Calculated properties

formula, space group, case, theory, calculated smallest direct gap [eV], experimental value
tetragonal LaCuOSe(100), P4/nmm, film thickness 8.0 Å, PBEsol, 1.500, "bulk LaCuOSe (tetragonal, P4/nmm): band gap = 2.82 eV (direct)"
trigonal In3P2As(11-20), P3m1, film thickness 4.2 Å, HSE06, 2.516, -
rock-salt PbSe(001), -, film thickness 18.5 Å, r2SCAN, 1.187, "bulk PbSe (rocksalt, Fm-3m): smallest direct gap = 0.29 eV (300 K)"
zinc-blende InBi(110), -, film thickness 9.7 Å, PBE, 0.173, -
hexagonal InN(10-10), -, film thickness 6.2 Å, HSEsol, 1.337, "bulk InN (wurtzite, P63mc): band gap = 0.7 eV (298 K, approximate)"
monoclinic Ge3SSeTe(010), Cm, film thickness 10.0 Å, PBE, 0.731, -
trigonal GaAlNP(11-20), P3m1, film thickness 5.2 Å, PBEsol, 1.601, -
monoclinic ordered Mg0.25Zn0.75O(010), Cm, film thickness 4.9 Å, PBE, 1.858, "Mg0.25Zn0.75O (alloy, wurtzite, P63mc): band gap = 3.8 eV (film, 300 K, optical absorption)"
rhombohedral ordered AlAs0.25Sb0.75(11-20), R3m, film thickness 10.7 Å, r2SCAN, 1.250, -
monoclinic Al4N3F3(100), C2, film thickness 4.1 Å, PBE0@PBE, 2.552, -
rhombohedral ordered AlP0.6As0.4, R3m, -, PBE, 2.214, -
tetragonal GeS2, P42/nmc, -, HSE06@PBE, 2.293, -
orthorhombic LuScAlN3(010), Imm2, film thickness 6.8 Å, PBE, 0.686, -
alpha-cristobalite SiO2(001), -, film thickness 5.3 Å, HSE06, 4.997, "bulk SiO2 (P42/mnm): optical gap = 8.75 eV (single crystal, 290 K, optical absorption threshold)"
tetragonal CaYAsS(110), P4/mmm, film thickness 11.4 Å, PBEsol, 0.264, -
monoclinic Bi2InSb3Te9, Cm, "sheet, 1-layer", PBE+D3(BJ), 0.847, -
rock-salt SrSe, Fm-3m, -, rev-vdW-DF2, 2.684, "smallest direct gap = 4.47 eV (NaCl structure, 2 K, at X)"
Bi2OSe2, P4/nmm, "(100) surface, 4.0 Å film", HSE06@PBE, 1.872, -
AlB3N2P2, Cm, -, HSE06@PBE, 1.719, -
rhombohedral Sb2SSeTe, R3m, -, r2SCAN+rVV10, 0.643, -
tetragonal Bi2O2Se(101), I4/mmm, film thickness 11.1 Å, optB88-vdW, 1.515, -
monoclinic GeAs, C2/m, "sheet, 1-layer", rev-vdW-DF2, 1.443, "bulk GeAs (monoclinic layered, C2/m): band gap = 0.8 eV (single crystal, 77 K, scanning tunnelling spectroscopy)"
BN, P-6m2, "sheet, 1 layer", GLLB-SC, 7.927, "BN (hexagonal (h-BN), P63/mmc): smallest direct gap = 6.4 eV (film, 300 K, photocurrent spectroscopy)"
hexagonal-diamond Ge(0001), -, 6.7 Å layer with hydrogen surface passivation, PBE, 0.408, -
zircon-type YVO4(100), -, film thickness 10.7 Å, HSE06, 4.522, bulk YVO4 (I41/amd): optical gap = 4.0 eV (approximate absorption edge)
orthorhombic InAl2P3(010), Imm2, film thickness 5.9 Å, HSE06, 1.370, -
Cd2Sn3O8, C2/m, "(100) surface, 10.6 Å film", PBE0@PBE, 4.031, -
hexagonal MoSSe, P63mc, "sheet, N = 3 layers", PBE0@PBE, 1.754, -
trigonal Zn3S2Se(11-20), P3m1, film thickness 5.8 Å, GLLB-SC, 4.036, -
InGaAlP3, Cm, -, HSE06@PBE, 2.251, -
monoclinic ordered PbS0.4Se0.6, C2/m, -, LDA, 0.382, -
trigonal CaZrO3(11-20), P3m1, film thickness 5.3 Å, PBE, 3.935, -